We ran MACE-MPA-0 (machine-learned potential) on pyrochlore Yb2Ti2O7 and found that its volume per atom is 12 A^3/atom. In experiments on Yb2Ti2O7 (Fd-3m), the volume is 11.48 Å³/atom (293 K, diffraction).
When tetragonal ordered Ba0.5Ca0.5HfO3 [P4/mmm, no. 123] is calculated with PBEsol, the mass density is 7.579 g cm⁻³, the mean distance to the closest neighbouring atom is 2.207 Å, the a-axis lattice constant is 4.104 Å, the c lattice constant is 8.203 Å and the average Hf-site bond length (6 nearest neighbors) is 2.052 Å.
We ran r²SCAN+rVV10 on rhombohedral As1 Br1 Mo1 [R3m, no. 160] (at a pressure of 0.5 GPa) and found that its frequency of the lowest Γ-point optical mode (negative values denote imaginary frequencies) is 145.8 cm⁻¹.
When cubic Al1 Co2 W1 [Fm-3m, no. 225] (ferromagnetically ordered) is calculated with SCAN (remark: doubtful: it includes the strain energy of another functional's geometry), the enthalpy of formation is -0.3 eV/atom.
We ran PBEsol on FePt2Ni3 [P4/mmm] (-2% biaxial strain in the (001) plane) and found that its total magnetic moment per atom is 0.8 Bohr magnetons per atom.
When cubic C3 N1 Ti4 [Pm-3m, no. 221] (cell parameters taken from Hf4C3N) is calculated with PBEsol, the density of states within about 0.2 eV of the Fermi energy is 0.286 states/eV per atom.
We ran LDA on Co4NiSi10 [Immm] (at 8 GPa) and found that its calculated band gap is 0.0 eV.
When orthorhombic ordered Mo0.25W0.75Te2 [Imm2, no. 44] is calculated with r2SCAN (remark: doubtful), the electron effective mass m* is 0.46 m_0.
When Mg2SnGeO6 [R3] (at 4 GPa) is calculated with PBEsol, the calculated minimum direct band gap is 3.482 eV.
We ran PBE0 on trigonal O9 Pb3 Sn2 Zr1 [P-3m1, no. 164] and found that its calculated band gap is 4.6 eV.
We ran AM05 on tetragonal Fe1 Ni5 Pd1 Re1 [P4/mmm, no. 123] and found that its total magnetic moment per atom is 0.6 Bohr magnetons per atom.
When rhombohedral Gd1 Y1 [R-3m, no. 166] (cell parameters taken from LaY) is calculated with r2SCAN, the total magnetic moment per atom is 4.5 Bohr magnetons per atom.